{"formula": "Ba2SnTiO6", "sg": "No. 166", "case": "lattice fixed to that of Pb2SnTiO6", "xc": "GW (G0W0 from PBEsol)", "calculated bandgap energy [eV]": 4.51}
{"formula": "YSn3", "sg": "No. 225", "case": "3 GPa", "xc": "LDA", "calculated bandgap energy [eV]": 0.00}
{"formula": "ordered Sn0.5Ge0.5O2", "sg": "No. 13", "xc": "WC", "calculated bandgap energy [eV]": 1.00}
{"formula": "Ba2CaTeO6", "sg": "No. 87", "xc": "LDA", "remark": "doubtful", "calculated bandgap energy [eV]": 3.57}
{"formula": "BaMnSb2", "sg": "No. 139", "case": "(001) plane strained biaxially by +1%, remaining dimensions unchanged", "xc": "PBE", "calculated bandgap energy [eV]": 0.00}
{"formula": "Li4BaN2", "sg": "No. 141", "case": "(110) biaxial strain, ε = +1%", "xc": "PBEsol", "calculated bandgap energy [eV]": 0.68}
{"formula": "Be3CdO4", "sg": "No. 6", "case": "(001) biaxial strain, ε = -1.5%", "xc": "HSE06@PBE", "calculated bandgap energy [eV]": 3.29}
{"formula": "ordered W0.5Mo0.5S1.5Se0.5", "sg": "No. 156", "xc": "HSE06", "calculated bandgap energy [eV]": 1.27}
{"formula": "CrN", "sg": "No. 139", "case": "+1% uniaxial strain parallel to [001]", "xc": "revPBE", "calculated bandgap energy [eV]": 0.00}
{"formula": "SnO2", "sg": "No. 82", "xc": "rSCAN", "calculated bandgap energy [eV]": 2.75, "measured": "SnO2 (tetragonal): band gap 3.6 eV (bulk value)"}
{"formula": "AlBAs2", "sg": "No. 160", "case": "lattice fixed to that of GaBAs2", "xc": "HSE06", "calculated bandgap energy [eV]": 1.23}
{"formula": "ordered PbS0.75Se0.25", "sg": "No. 6", "xc": "B3LYP", "calculated bandgap energy [eV]": 1.37}
{"formula": "Zr2TiO6", "sg": "No. 164", "xc": "PBEsol", "calculated bandgap energy [eV]": 1.87}
{"formula": "BaTiO3", "sg": "Amm2", "case": "-2.4% uniaxial strain along [100]", "xc": "r2SCAN", "calculated bandgap energy [eV]": 3.04, "measured": "unstrained BaTiO3 (perovskite, P4mm): band gap 3.3 eV (approximate)"}
{"formula": "Rb2SnCl6", "sg": "No. 225", "xc": "HSE06@PBE", "calculated bandgap energy [eV]": 3.71, "measured": "optical gap 4.42 eV (powder, diffuse reflectance)"}
{"formula": "NiAgAl2", "sg": "No. 160", "case": "(0001) biaxial strain, ε = -1.5%", "xc": "PW91", "calculated bandgap energy [eV]": 0.00}